compound; space group; case; method; remark; result; observed
BaCu2O8Sr; P1; -; GW (G0W0@r²SCAN); -; calculated smallest direct gap 2.115 eV; -
beta-tridymite SiO2; P63/mmc; +3.6% shear strain between [1-100] and [0001]; HSE06; -; "calculated smallest direct gap 7.172 eV; energy relative to the unstrained cell 3.367 meV/atom; shear stress 1.775 GPa"; unstrained SiO2 (P42/mnm): optical gap 8.75 eV (single crystal, 290 K, optical absorption threshold)
wurtzite TeZn; P63mc; ε_biax = -1.5% in the (11-20) plane; HSEsol; -; calculated smallest direct gap 2.137 eV; TeZn (P63mc): band gap 2.3 eV (nanostructure, micro-photoluminescence of single nanowires at room temperature)
double perovskite Ba2O6TaYb; -; -; r2SCAN; 4f levels left out; calculated smallest direct gap 4.001 eV; -
In4GaN5; I-4; +2.4% biaxial strain in the (001) plane; HSE06; -; "calculated smallest direct gap 0.698 eV; energy relative to the unstrained cell 8.292 meV/atom; mean in-plane stress, positive in tension 3.751 GPa"; Ga0.2In0.8N (alloy, P63mc): band gap 0.98 eV (film, 10 K, photoluminescence)
BaHSb; P1; ε_biax = +3% in the (010) plane; HSE06; -; calculated smallest direct gap 1.010 eV; -
Nb2S9; C2/c; -; SCAN+rVV10; -; calculated smallest direct gap 1.497 eV; -
AuCdKS2; P2/c; -; N12-SX; -; calculated smallest direct gap 3.418 eV; -
Mo2S2SeTe; P3m1; ε_biax = -2% in the (0001) plane; r²SCAN+D3(BJ); -; calculated smallest direct gap 1.427 eV; -
Ba5Hf4Se13; I4/mmm; same cell size and shape as Ba5Hf4S13; HSE06; -; calculated smallest direct gap 0.665 eV; -
LiBiO3; R3c; on the lattice of LiNbO3; HSE06@PBE; -; calculated smallest direct gap 2.284 eV; unstrained LiBiO3 (Pccn): optical gap 1.8 eV (diffuse reflectance)
K2PdS2; Pbam; -; LDA (VWN); -; calculated smallest direct gap 1.419 eV; -
Al3As3GaSb; P3m1; ε_biax = +1.2% in the (0001) plane; SCAN0; -; calculated smallest direct gap 1.386 eV; -
C4H6N6O3; C2/c; under 3 GPa pressure; HSE06+D3; -; calculated smallest direct gap 3.505 eV; -
C7H10Se5; P1; -; evGW@r²SCAN; -; calculated smallest direct gap 4.043 eV; -
ordered Ta1.5Nb0.5O5; Cm; ε_biax = +0.8% in the (001) plane; PBEsol; -; calculated smallest direct gap 1.817 eV; -
ordered GeSe0.5Te0.5; P21/m; +2.25% [100]/[010] shear strain; LDA; -; calculated smallest direct gap 0.263 eV; -
LuO9Ta3; Pnma; -; TASK; -; calculated smallest direct gap 3.744 eV; -
BaAg2SiO3Se; Cmm2; +2% biaxial strain in the (100) plane, other dimensions held; HSE06; -; "calculated smallest direct gap 1.519 eV; hole mass (harmonic mean over directions) 1.105 m_e; energy relative to the unstrained cell 4.684 meV/atom; mean in-plane stress, positive in tension 1.923 GPa"; -
HfKO6TiY; F-43m; under 8 GPa pressure; PBEsol; -; calculated smallest direct gap 2.323 eV; -
Ag4Te4Zr; I-42m; -; vdW-DF-C09; -; calculated smallest direct gap 1.827 eV; -
MgCdZn4Te6; Cm; -; LC-ωPBE; -; calculated smallest direct gap 6.721 eV; -
Cs2FGaH4; P4/mmm; -; RS-DDH; -; "calculated smallest direct gap 3.610 eV; median energy of the optical transitions 10.81 eV"; -
Cd2Zn3Se5; I-4m2; -; PBEsol; -; calculated smallest direct gap 0.803 eV; -